Simulation summary

PET-OMat-S (machine-learned potential) gives MgAl$_2$ [I4/mmm] (P = 4 GPa) a mean atomic volume of 17.2 Å³ per atom.

PBE gives Sr2PbTiO6 [Amm2] a mean nearest-neighbour distance of 2.076 Å and a lattice parameter a of 8.086 Å.

r2SCAN gives Na3Y3Se5S [Cm] (at 2 GPa) a mean atomic volume of 24.0 Å³ per atom.

PBEsol predicts that HfCoNiSi$_2$ [I-4m2] (-0.75% (100) biaxial strain) has a mean atomic volume of 13.0 Å³ per atom.

PBE predicts that Er$_6$Ni$_{16}$Al$_7$ [Fm-3m] has a lattice parameter a of 11.95 Å.

PBE+D3(BJ) gives Zn$_2$Au$_2$O$_5$ [P-3m1] an average DOS within approximately ±0.2 eV of the Fermi level of 0.780 states/eV per atom.

r2SCAN+D3(BJ) predicts that AlB$_5$N$_6$ [P-62m] (under uniaxial strain of +3% in the [1-100] direction, other dimensions fixed) has a theoretical band-gap energy of 4.31 eV.

PBE gives CSnO$_4$ [R-3m] (P = 8 GPa) a mean atomic volume of 15.9 Å³ per atom.

revPBE predicts that an ultrathin sheet of SnPbSSe (biaxial strain ε$_∥$ = -1.5%) has a theoretical minimum vertical band gap of 1.423 eV.

r2SCAN predicts that Cs$_2$AuSbI$_6$ [P4/mmm] (remark: doubtful) has an average DOS within approximately ±0.2 eV of the Fermi level of 0.179 states/eV per atom.

PET-OMAD-S (machine-learned potential) gives ZrTaV$_2$N$_4$ [R-3m] a polycrystalline shear modulus in the Voigt-Reuss-Hill approximation of 105.1 GPa, a Young's modulus (Voigt–Reuss–Hill average) of 280.2 GPa, a second-order elastic constant C$_{11}$ of 404.7 GPa, a second-order elastic constant C$_{12}$ of 183.8 GPa, a second-order elastic constant C$_{13}$ of 250.1 GPa and a second-order elastic constant C$_{33}$ of 344.0 GPa.

PBEsol gives Ba$_2$LaRuSe$_6$ [R-3] (P = 1.5 GPa) an average DOS within approximately ±0.2 eV of the Fermi level of 0.785 states/eV per atom and a spin polarisation of the electronic states near the Fermi level of -32.35 %.

EAM (force field) gives PtAu [R-3m] a polycrystalline shear modulus in the Voigt-Reuss-Hill approximation of 45.51 GPa, a Young's modulus (Voigt–Reuss–Hill average) of 125.7 GPa, an E − E(P-6m2) of -16.32 meV atom⁻¹, a Hill-averaged Poisson ratio of 0.381, a polycrystalline longitudinal elastic wave velocity v$_l$ of 3.522 km/s and a transverse acoustic velocity v$_T$ in polycrystalline form of 1.546 km/s.

HSE06@PBE predicts that WMoO$_6$ [Pmma] has a theoretical band-gap energy of 1.77 eV.

AM05 gives ScMn$_2$Sb$_2$ [P-3m1] a net spin moment of 0.00 μB per atom.

PBEsol predicts that Al$_2$PAs [P3m1] (cell parameters taken from Ga$_2$PAs) has a mean nearest-neighbour distance of 2.385 Å and a ⟨d$_{NN}$⟩ (Al site, 4-fold coordination) of 2.403 Å.

PBE+D3(BJ) predicts that MoReS$_2$Te$_2$ [P-6m2] has a lattice parameter a of 3.375 Å, a unit-cell edge length c of 12.64 Å, a calculated density of 8.009 g/cc, a mean nearest-neighbour distance of 2.553 Å, a shortest S–X distance (X in the first shell) of 2.408 Å and a distance from S to its farthest first-shell neighbor of 2.408 Å.

PBE predicts that YLuO$_3$ [P-3m1] (cell parameters taken from LaLuO$_3$) (remark: doubtful) has a hole effective mass m$_h$* harmonically averaged over directions of 1.152 m_e.

PBE+D3(BJ) gives MgZnO$_2$ [R-3m] (remark: doubtful: it includes the strain energy of another functional's geometry) a formation energy from the elements of -2.03 eV atom⁻¹.

r2SCAN predicts that double perovskite Ca$_2$FeOsO$_6$ has a maximum spin magnetic moment on a single atom of 4.020 μ_B.

PBEsol gives Mg$_3$ZnO$_4$ [Pm-3m] (shear strain of +2.25% between the [001] and [110] directions) (remark: doubtful) a hole effective mass m$_h$* harmonically averaged over directions of 0.941 m_e.

SevenNet-l3i5 (machine-learned potential) predicts that Ti$_2$CuAl [Pmmm] has a mean atomic volume of 15.1 Å³ per atom.

LDA predicts that Al$_4$Se$_3$S [Cm] (cell parameters taken from Ga$_4$Se$_3$S) has a theoretical minimum vertical band gap of 1.220 eV.

vdW-DF-cx predicts that yttrium monobromide [P-3m1] (remark: doubtful: the cell is unstable against strain in DFT) has a second-order elastic constant C$_{44}$ of 7.99 GPa and a Hill-averaged Poisson ratio of 0.301.

PBEsol gives LaBiFe$_2$O$_6$ [P4/mmm] an average DOS within approximately ±0.2 eV of the Fermi level of 0.502 states/eV per atom, a spin polarisation of the electronic states near the Fermi level of -66.22 % and a maximum spin magnetic moment on a single atom of 2.505 μ_B.

optB88-vdW predicts that TiSi [Fm-3m] has an average DOS within approximately ±0.2 eV of the Fermi level of 0.283 states/eV per atom and a mean Fermi speed of 3.517 10⁵ m/s.

optB88-vdW gives WBiBr [P-6m2] an average DOS within approximately ±0.2 eV of the Fermi level of 0.854 states/eV per atom.

LDA (VWN) gives Zr$_2$CN [Pmmm] an average DOS within approximately ±0.4 eV of the Fermi level of 0.266 states/eV per atom.

PBEsol predicts that Cr$_2$SeTe [Amm2] (-0.75% (100) biaxial strain) has a lattice parameter a of 6.095 Å, a unit-cell edge length b of 3.852 Å, a unit-cell edge length c of 6.529 Å, a calculated density of 6.728 g/cc, a mean nearest-neighbour distance of 2.624 Å and a shortest Cr–X distance (X in the first shell) of 2.583 Å.

r2SCAN predicts that alpha-silicon nitride (remark: without LO-TO splitting) has a highest optical phonon frequency at Γ of 1037 cm^-1. When it is measured, the highest zone-centre phonon is 1034 cm⁻¹ (powder, Raman spectroscopy at room temperature).

PET-OMat-S (machine-learned potential) predicts that Nb$_5$C$_6$ [P6$_3$/mcm] has a bulk modulus K of 235 GPa.

PBE gives SnGe$_5$Se$_2$Te$_4$ [Cm] (ε_[001] = +1%, uniaxial) a distance from Sn to its farthest first-shell neighbor of 3.338 Å and an average strain perpendicular to the loading direction of -0.027 %.